cubic CuI (110)/BaTe (100) heterostructure by r2SCAN+rVV10 with HSE06 band edges => valence band offset (CuI relative to BaTe) 0.0584 eV, conduction band offset (CuI relative to BaTe) 0.570 eV
Au(111) on Bi2O3(010) (bismite structure) by r2SCAN+rVV10 (remark: this method failed a lab check: a work of adhesion's change between two substrates) => interfacial cleavage energy 0.590 J/m^2, work of adhesion (limited to the metal's work of cohesion) 0.591 J/m^2, contact angle θ 121 degrees
Ag (100) contact to single-layer SnO by r2SCAN+rVV10 with HSE06 band edges (remark: this method failed a lab check: a barrier's change between two contacts, against spectra) => barrier height Φ<sub>Bn</sub> 1.47 eV, barrier height Φ<sub>Bp</sub> 2.52 eV
PdGe (011) deposited on BiTaO<sub>4</sub> (010) by r2SCAN+rVV10 with HSE06 band edges (remark: this method failed a lab check: a barrier's change between two metals on one substrate) => barrier height Φ<sub>Bn</sub> 1.57 eV, barrier height Φ<sub>Bp</sub> 2.64 eV
MgPd (110) on top of Ge (110) by r2SCAN+rVV10 => shortest interatomic distance across the interface 2.48 Å, dipole potential step across the interface -0.626 eV
MgWO<sub>4</sub> (110) on top of BaSnO<sub>3</sub> (110), lattice match 2 by r2SCAN+rVV10 => work of separation (WoS) 1.31 J/m^2, shortest interatomic distance across the interface 1.92 Å, dipole potential step across the interface 0.297 eV
Hf (0001) on top of Zr<sub>5</sub>Ge<sub>3</sub> (0001) by r2SCAN+rVV10 => work of separation (WoS) 3.57 J/m^2, shortest interatomic distance across the interface 2.86 Å, contact potential difference Φ(Hf) − Φ(Zr<sub>5</sub>Ge<sub>3</sub>) 0.720 eV
TaB<sub>2</sub> (10-11) deposited on NbFeSb (110) by r2SCAN+rVV10 with HSE06 band edges (remark: this method failed a lab check: a barrier's change between two metals on one substrate) => barrier height Φ<sub>Bn</sub> 0.365 eV, barrier height Φ<sub>Bp</sub> 0.891 eV
P41212 SiO2(100) on P-1 HfZrO4(101) [baddeleyite (-101)] by r2SCAN+rVV10 with HSE06 band edges => valence band offset (SiO<sub>2</sub> relative to HfZrO<sub>4</sub>) -0.241 eV, conduction band offset (SiO<sub>2</sub> relative to HfZrO<sub>4</sub>) 1.95 eV
β-Al0.25Ga1.75O3/β-AlIn0.5Ga0.5O3 on β-Ga2O3(−201) by a dielectric-dependent hybrid + spin-orbit coupling => conduction band offset (β-AlIn<sub>0.5</sub>Ga<sub>0.5</sub>O<sub>3</sub> relative to β-Al<sub>0.25</sub>Ga<sub>1.75</sub>O<sub>3</sub>) 0.132 eV, calculated band gap E<sub>g</sub> of β-Al<sub>0.25</sub>Ga<sub>1.75</sub>O<sub>3</sub> 5.25 eV, calculated band gap E<sub>g</sub> of β-AlIn<sub>0.5</sub>Ga<sub>0.5</sub>O<sub>3</sub> 5.13 eV
MoSe2 on Cu2WS4 by r2SCAN+rVV10 with HSE06 band edges => conduction band offset (MoSe<sub>2</sub> relative to Cu<sub>2</sub>WS<sub>4</sub>) 0.0202 eV
SrBiS<sub>2</sub>F (P4/nmm, no. 129) by r2SCAN+rVV10 => r2SCAN+rVV10 work of adhesion W<sub>ad</sub> with Ag(001) 0.87 J/m^2, γ<sub>int</sub> with Ag(001) (r²SCAN+rVV10) 0.68 J/m^2, wetting ratio W<sub>ad</sub>/2γ with Ag(001) (r²SCAN+rVV10) 0.34
InGaP<sub>2</sub> (001) contacted by TiN by r2SCAN => interface energy per unit area 1.56 J/m^2
Pm-3m Sc3InN(100) on Pnna GeAsSe(001) by r2SCAN+rVV10 => shortest interatomic distance across the interface 2.58 Å, dipole potential step across the interface -1.74 eV
Y<sub>6</sub>WO<sub>12</sub> (11-20)/Si (110) heterostructure by r2SCAN+rVV10 with HSE06 band edges => valence band offset (Y<sub>6</sub>WO<sub>12</sub> relative to Si) -1.91 eV, conduction band offset (Y<sub>6</sub>WO<sub>12</sub> relative to Si) 1.39 eV
Imm2 Cu2SnTe3(010) on Pnma YCuS2(100), fit 2 by r2SCAN+rVV10 (remark: this method failed a lab check: work of separation) => work of separation (WoS) 0.257 J/m^2
gamma-TiAl by r2SCAN => formation energy -0.4 eV atom⁻¹; vs expt.: formation enthalpy = -72.7 kJ/mol
WTe<sub>2</sub>/GaGeTe heterobilayer by HSE06 with r2SCAN's spin-orbit shift => calculated band gap E<sub>g</sub> of GaGeTe 1.58 eV, calculated band gap E<sub>g</sub> of WTe<sub>2</sub> 1.14 eV
cubic La<sub>2</sub>O<sub>3</sub> (110) on top of BaSnO<sub>3</sub> (110) by r2SCAN+rVV10 => work of separation (WoS) 1.08 J/m^2, shortest interatomic distance across the interface 2.40 Å, dipole potential step across the interface -1.04 eV
RuO<sub>2</sub> (110) on top of SiO<sub>2</sub> (001) [P4<sub>1</sub>2<sub>1</sub>2] by r2SCAN+rVV10 => shortest interatomic distance across the interface 1.64 Å
Pd(001) on ScPO4(100) (zircon structure) by r2SCAN+rVV10 => interface distance d<sub>int</sub> 1.97 Å
ZrB<sub>12</sub> (100) on top of Sb<sub>2</sub>Te<sub>3</sub> (0001) by r2SCAN+rVV10 (remark: this method failed a lab check: work of separation) => work of separation (WoS) 0.837 J/m^2
a-Nb<sub>0.5</sub>Zr<sub>0.5</sub>O<sub>1.64</sub>N<sub>0.41</sub>/4H-SiC interface by r2SCAN with hybrid band edges (remark: a learned potential made the glass; this method failed a lab check: barrier for electrons) => conduction band discontinuity (Nb<sub>0.5</sub>Zr<sub>0.5</sub>O<sub>1.64</sub>N<sub>0.41</sub> relative to 4H-SiC) -0.601 eV
YOBr/PtSe<sub>2</sub> heterobilayer by HSE06 with r2SCAN's spin-orbit shift => calculated band gap E<sub>g</sub> of PtSe<sub>2</sub> 1.74 eV, calculated band gap E<sub>g</sub> of YOBr 5.89 eV
Bi<sub>2</sub>TeO<sub>5</sub> (100)/GaAs (110) heterostructure by r2SCAN+rVV10 with HSE06 band edges => valence band offset (Bi<sub>2</sub>TeO<sub>5</sub> relative to GaAs) -2.17 eV, conduction band offset (Bi<sub>2</sub>TeO<sub>5</sub> relative to GaAs) -0.388 eV
Ga<sub>7</sub>Te<sub>10</sub> (01-12) on top of CuGaS<sub>2</sub> (110) by r2SCAN+rVV10 => work of separation (WoS) 0.601 J/m^2, shortest interatomic distance across the interface 2.27 Å, dipole potential step across the interface -0.182 eV
Cu<sub>2</sub>SiTe<sub>3</sub> (Imm2, no. 44) by r2SCAN+rVV10 => net magnetization 0.0 μ_B/atom
Pnma NiSi(111) on Fm-3m SnF3(100) by r2SCAN+rVV10 (remark: this method failed a lab check: work of separation) => work of separation (WoS) 0.689 J/m^2
Ni3Sn-type ZrNi<sub>3</sub> by r2SCAN => net magnetization 0.0 μ_B/atom
PtSSe/PtTe<sub>2</sub> heterobilayer by HSE06 with r2SCAN's spin-orbit shift => calculated band gap E<sub>g</sub> of PtTe<sub>2</sub> 0.646 eV, calculated band gap E<sub>g</sub> of PtSSe 2.11 eV
ScPt (110) on top of AlN (10-10) by r2SCAN+rVV10 => shortest interatomic distance across the interface 2.17 Å, dipole potential step across the interface -0.359 eV
Hf<sub>3</sub>Rh<sub>2</sub>In<sub>3</sub> (P-62m, no. 189) by r2SCAN => atomic volume 20 Å³ per atom